DFT results

Crystal	Space group	Case	measured	Method	Remark	Result
Sn2GeSiO8	Imm2	-2.4% biaxial strain in the (001) plane	-	DFT (PBE)	-	unit-cell edge length a 6.367 Å; unit cell dimension b 6.401 Å; c-axis length 6.136 Å; theoretical density 6.191 g cm⁻³; mean NN distance 1.868 Å; shortest center-to-vertex distance in the Si coordination polyhedron 1.772 Å
ordered Ta0.5Nb0.5As0.5P0.5	P3m1	-	-	SCAN	-	calculated electronic band gap 0.00 eV
BaTe2	I4/mcm	+2% biaxial strain in the (001) plane, other dimensions held	-	DFT (PBE)	-	CBM effective mass 0.34 m_e
Li2SbOF5	P31	-	-	HSE06@PBE	-	calculated electronic band gap 4.43 eV
ZnSnO3	R32	-1.2% biaxial strain in the (0001) plane	-	SevenNet-l3i5 (machine-learned potential)	-	E(ε) − E(0) 3.124 meV atom⁻¹; mean biaxial stress (tension positive) -3.600 GPa
RuMnGa2	P4/mmm	at 6 GPa	-	DFT (LDA)	doubtful	largest single-site spin moment (m_max) 1.894 Bohr magnetons
GaB3N2As2	R3m	-	-	DFT (PBE)	-	electronic DOS in a window of about ±0.2 eV centered on the Fermi energy 0.040 states/eV per atom
Ag5NiSn2	Pmm2	+2.4% uniaxial strain along [001]	-	PET-OMat-S (machine-learned potential)	-	atomic volume 18.4 Å³/atom
TiSTe	-	2D form, +3% uniaxial strain along a shortest lattice vector	-	DFT (PBE)	doubtful	electronic DOS in a window of about ±0.2 eV centered on the Fermi energy 0.317 states/eV per atom
willemite-II Si3N4	I-43d	-	Si3N4 (cubic spinel, Fd-3m): band gap = 4.8 eV (powder, soft X-ray absorption and emission spectroscopy)	vdW-DF-C09	-	calculated electronic band gap 3.88 eV
NbWMo	P3m1	at 2 GPa	-	rSCAN	-	electronic DOS in a window of about ±0.2 eV centered on the Fermi energy 0.467 states/eV per atom; mean Fermi velocity ⟨vF⟩ 8.099 10⁵ m/s
ordered In0.5Ga0.5S0.5Se0.5	P3m1	-2.4% biaxial strain in the (0001) plane	-	PW91	-	calculated electronic band gap 1.04 eV
Sn3SSe5	R3	-0.75% biaxial strain in the (0001) plane	unstrained Sn3SSe5 (alloy, P-3m1): optical gap = 1.41 eV (300 K, piezoreflectance)	HSE06@PBE	-	calculated electronic band gap 1.11 eV
GeSi5C6	P31m	on the lattice of SnSi5C6	-	DFT (PBEsol)	without LO-TO splitting	maximum zone-center phonon frequency (no LO-TO splitting) 787 cm⁻¹
KLiTa2O6	R3m	-	-	DFT (PBE)	doubtful	CBM effective mass 1.34 m_e
VP2O7	P2_1/c	-2.4% biaxial strain in the (001) plane	-	DFT (PBEsol)	-	calculated electronic band gap 0.00 eV
SnSi2	P3m1	-	-	revPBE	doubtful: the gap is so narrow that the bands may be crossed or inverted	calculated smallest valence-to-conduction band gap at the same k-point 0.113 eV
NaCrSSe	R3m	-	-	PET-OMat-S (machine-learned potential)	-	atomic volume 19.6 Å³/atom
ordered CdS0.5Se0.5	P-4m2	-1% uniaxial strain along [100]	-	PBEsol+D3	-	lowest zone-center optical phonon frequency (negative if imaginary) 40.93 cm⁻¹
GeZr2O6	C222	-	-	DFT (PBE)	doubtful	atomic volume 22.6 Å³/atom
Hf6BSnSi	P-6	on the lattice of Ti6BSnSi	-	DFT (r2SCAN)	-	calculated electronic band gap 0.00 eV
Cs2TlFeF6	Fm-3m	-	-	DFT (r2SCAN)	-	calculated electronic band gap 1.81 eV
PbHgSeTe	P3m1	-	-	MACE-MPA-0 (machine-learned potential)	-	atomic volume 38.9 Å³/atom
ordered In0.25Ga0.75P0.25As0.75	Pm	-2.25% uniaxial strain along [010]	-	MACE-MPA-0+D3(BJ) (machine-learned potential)	-	E(ε) − E(0) 3.254 meV atom⁻¹; σ_uniaxial (tensile > 0) -1.981 GPa